ScAgGe (P-6m2) was studied in GGA-PBEsol, where its computed Eg equals 0.00 eV.
When MoTe2 (P21/m) is measured, the band gap is 0.01 eV (film, 1 layer, Arrhenius fit of resistance near charge neutrality). Within HSE06+D3(BJ), an isolated sheet of MoTe2 (P21/m, #11) (thickness of 2 layers) is found to have a computed Eg of 0.00 eV.
Ti2GaN(11-20) (R3m, #160) (slab thickness = 7.4 Å) was studied in HSE06 hybrid DFT, where its computed Eg equals 0.00 eV.
When bulk GeS (orthorhombic, Pnma) is measured, the band gap is 1.8 eV. GeS(11-20) (R3m, #160) (slab thickness = 7.5 Å) was studied in GLLB-SC, where its computed Eg equals 1.69 eV.
Sr2Pt2Pd2P3(100) (I-4m2, #119) (slab thickness = 8.3 Å) was studied in GGA-PBEsol, where its computed Eg equals 0.00 eV.
Ta2NbC3(001) (Cmcm, #63) (slab thickness = 6.7 Å) was studied in GGA-PBEsol, where its computed Eg equals 0.00 eV.
Within r²SCAN+D3(BJ), Pt8Ag3PdGe4 (Cm, #8) is found to have a computed Eg of 0.00 eV.
ZrGeO4(010) (P21/c, #14) (slab thickness = 7.0 Å) was studied in HSE06 hybrid DFT, where its computed Eg equals 4.50 eV.
Ti4AgAl5 (P4/mmm, #123) was studied in HSE06 hybrid DFT, where its computed Eg equals 0.00 eV.
Al2SiSe (I-42d, #122) was studied in HSE03, where its computed Eg equals 1.63 eV.
Within OFR2, K2RhF6 (P-3m1, #164) is found to have a computed Eg of 0.00 eV.
A sheet of Bi3Se4 (R-3m) (2 layers) was studied in r²SCAN+rVV10, where its computed Eg equals 0.00 eV.